[LDA] hcp Co: volume per atom = 10.0 Å^3/atom; vs observed: volume = 11.07 Å³/atom (diffraction)
[HSE06] V3Mo (Fm-3m), Ti substituting for Mo, 1 in 8: density of electronic states g(E) within roughly 0.4 eV on either side of the Fermi level = 1.070 states/eV per atom
[PBEsol+D3(BJ)] PH4Br (P4/nmm), sheet, 1 layer: electron affinity (EA) = 1.01 eV
[PBEsol] Lu2C3N6 (R32): heat of formation = -0.81 eV/atom
[MACE-MPA-0 (machine-learned potential)] ZnO (Pbca): heat of formation = -1.54 eV/atom; vs observed: ZnO (zincite, P63mc): formation enthalpy = -348.28 kJ/mol (298 K)
[r2SCAN] Cu3Au-type SnNi3, Sn-site Ti (Ti_Sn), x_Ti = 12.5%: density of electronic states g(E) within roughly 0.4 eV on either side of the Fermi level = 0.736 states/eV per atom
[r2SCAN+rVV10] Sn2Pb3S4Se (I4mm), (100) face, 8.3 Å thin film (remark: doubtful: the cells may differ in a second way, such as a distortion that only some of them made, so their differences needn't come from the stated change): electron affinity (EA) = 3.35 eV
[MACE-MPA-0 (machine-learned potential)] Hf4O (Fdd2) (remark: without LO-TO splitting): highest-frequency Γ mode without LO–TO splitting = 393 cm^-1
[r2SCAN] Co2Pd3Pt5Cu6 (P1): ρ_calc = 13.94 g/cm3, ⟨dNN⟩ = 2.524 angstrom, cell length a = 4.773 angstrom, cell length b = 5.467 angstrom, c-axis lattice parameter = 8.861 angstrom, mean separation ⟨d⟩ between palladium and its 12 closest neighbors = 2.740 angstrom
[r2SCAN] PtCo2Si2 (P4/mbm), (100) face, 9.9 Å thin film: E_surf = 1.83 J/m²
[PBEsol] Sc6IrTeSe (P-62c): calculated bandgap = 0.00 eV
[r2SCAN+rVV10] wurtzite ZnSe (P63mc), Ta substituting for Zn, 4.17% Ta (remark: doubtful: the moment doesn't fit the electron count, so bands are partly filled on this k-mesh): total spin magnetic moment of the cell = 2.75 μB, largest local magnetic moment (spin contribution) = 1.458 μB